First-principles data

At the DFT code (PBEsol) level, In2O3: In2O3 with 1 N, 2 O and 1 H added, structure 29b7a3 shows an energy difference ΔE with respect to the starting configuration of -0.91 eV.

According to r²SCAN+rVV10, Cl4 Mg1 O2 Tl2 (No. 12) has an E_f of -1.4 eV per atom.

At the DFT-r2SCAN level, AlSbO4 (I41md) shows an E_f of -2.3 eV per atom.

According to DFT-r2SCAN, the (221) Cu3Au-type Pt3Sn surface has a surface energy γ of 1.5 J m-2.

According to DFT-HSE06, TlCl (Cmcm) has a theoretical band gap of 3.0 eV. Experiment gives TlCl (CsCl structure, Pm-3m) a band gap of 3.25 eV (4.2 K, indirect, X6+ to R6-).

According to r²SCAN+rVV10, the (0001) beta-HfNBr surface has an electron affinity E_ea calculated with a semilocal XC functional of 4.25 eV and an E_vac − E_VBM (semilocal DFT) of 6.39 eV.

According to our DFT code (r²SCAN), GaAs with Zn impurities at 10^19.3 cm⁻³, grown at 1000 °C under conditions corresponding to 0.68 on a scale from anion-poor (0) to anion-rich (1) (remark: in holes, at the solubility limit) has a doping limit in cm⁻³ (log10) of 20.82.

According to r²SCAN+rVV10, the (210) surface of BaPtP (P213) has a work function of 2.9 eV.

According to HSE06+D3, tetragonal BiOBr has a total magnetic moment per atom of 0.0 μB per atom.

At the DFT-r2SCAN level, geikielite (MgTiO3) shows a volume per atom of 10 Å3/atom. Experiment gives it a volume of 10.26 Å³/atom (diffraction).

At the r²SCAN+rVV10 level, the (310) surface of Sc3BTe (Pm-3m) shows a surface energy γ of 1.3 J m-2.

At the DFT-r2SCAN level, Na3 O8 Sc1 V2 (No. 12) shows a volume per atom of 13 Å3/atom.

According to VASP (PBE, rigid bands), H|Ge1Si1|H at −3% strain with 15×10¹² electrons per cm² has a Stark shift of E_g of 62 meV, a gate voltage of 2.59 V and a capacitance-equivalent thickness (CET) of 1.64 nm.

According to our DFT code (PBEsol), Si: the Si(001) surface with 1 B, 1 C, 1 Si and 1 H added, structure 51e7b2 has an energy difference ΔE with respect to the starting configuration of -0.25 eV.

At the DFT-r2SCAN level, CuGaI4 (I-4) shows a density of 4.68 g/cm^3, an energy above the lowest-energy combination of other phases of -28 meV per atom and a cohesive energy of 2.44 eV per atom.

According to our DFT code (r²SCAN), a crystal of SnS with gallium doping of 10^17.9 per cm³, thermally annealed at 275 °C following 295 °C growth at anion share 1 under hydrogen at 10^−2.5 bar (remark: hydrogen from H2 or its compound with the anion, whichever gives it the lower chemical potential) has a decimal logarithm of the hole number density per cubic centimetre of 19.42, an acceptor ionisation energy of 0.0617 eV, a log10 concentration at the solubility limit (at./cm³) of 12.70 and a dopant chemical potential relative to saturation of 0.587 eV.

At the DFT-r2SCAN level, Cd1 Sm1 Sn1 (No. 189) shows a density of 8.07 g/cm^3, an energy above the lowest-energy combination of other phases of 73 meV per atom and a DOS at E_F of 0.74 per eV per atom.

According to VASP (PBEsol), GaP–InP alloy (20% InP) doped with Mg to 10^17.6 cm⁻³, grown at 720 °C, anion share 1 and a hydrogen partial pressure of 10^−1 bar, with a post-growth anneal at 550 °C has a decimal logarithm of the hole number density per cubic centimetre of 17.54, an acceptor ionisation energy of 0.0380 eV and a dopant chemical potential relative to saturation of 0.107 eV.

According to DFT-HSE06, GaAlTe5 (I-4) has a theoretical band gap of 1.8 eV.

At the DFT-PBE level, the (100) Li1 O1 surface (No. 225) shows a work function of 6.0 eV.

At the DFT-r2SCAN level, interstitial H in Sc2Mo3Ge4 (Pnma) shows an interstitial hydrogen binding energy of -0.27 eV, an excess volume of the cell with one added H atom over the pristine cell of 2.1 Å³ and a ΔM_tot of the cell on adding one H atom of 0.00 μB.

At the r²SCAN+rVV10 level, the (001) Bi2 Nb3 Rh2 surface (No. 139) shows a work function of 4.0 eV.

At the DFT-r2SCAN level, F6 Sb1 Tl1 (No. 148) shows a total magnetic moment per atom of 0.0 μB per atom.

According to VASP (PBEsol with hybrid band edges), GaAs with Be impurities at 10^20.4 cm⁻³, grown at 900 °C under conditions corresponding to 0.8 on a scale from anion-poor (0) to anion-rich (1) (remark: in holes, at the solubility limit) has a doping limit in cm⁻³ (log10) of 20.16.

According to DFT-r2SCAN, In1 Ir1 Sc1 (No. 62) has an E_f of -0.7 eV per atom.

At the r²SCAN+rVV10 level, the (111) L12 NbRh3 surface shows a work function of 5.1 eV.

At the DFT-r2SCAN level, Nd2NiCuC4 (Pmm2) shows a density of 7.05 g/cm^3, an energy above the lowest-energy combination of other phases of 70 meV per atom and a DOS at E_F of 0.38 per eV per atom.

At the DFT-PBEsol level, interstitial O in delafossite LaCuO2 (R-3m) shows an interstitial oxygen binding energy of 0.72 eV, an excess volume of the cell with one added O atom over the pristine cell of -1.6 Å³, a ΔM_tot of the cell on adding one O atom of 0.00 μB and an unsigned volume change induced by one extra oxygen atom of 1.6 Å³.

At the DFT-r2SCAN level, La1 Mg4 Pr1 (No. 129) shows an E_f of -0.1 eV per atom.

According to DFT-r2SCAN, Ge2 Th1 Y2 (No. 127) has a volume per atom of 26 Å3/atom.

At the HSE06+D3 level, CuBe2GaSe4 (I-42m) shows an E_f of -0.7 eV per atom.

At the DFT code (PBEsol) level, C: diamond with 1 S, 2 Si and 1 H added, and 3 C removed, in charge state −1, structure dd04f1 shows an energy difference ΔE with respect to the starting configuration of -6.16 eV.